According to r²SCAN, ZnSnO3 in Pnma has a ratio of bulk modulus to shear modulus of 2.17, a longitudinal wave velocity of 6.68 km s⁻¹, a shear wave velocity of 3.57 km s⁻¹, a mean sound speed of 3.99 km s⁻¹, a T_Debye of 534 K and a theoretical minimum κL of 1.6 W/m·K. At the r²SCAN level, hexagonal platinum monogermanide (PtGe) in #194 (remark: metallic, and in good metals electrons carry most of the heat) shows a ratio of bulk modulus to shear modulus of 3.33, a longitudinal wave velocity of 4.25 km s⁻¹, a shear wave velocity of 1.97 km s⁻¹, a mean sound speed of 2.22 km s⁻¹, a T_Debye of 256 K and a theoretical minimum κL of 0.68 W/m·K. When PtGe (orthorhombic MnP-type, Pnma) is measured, the Debye temperature is 274 K (ceramic, calorimetric, low-temperature specific heat fit below 6 K).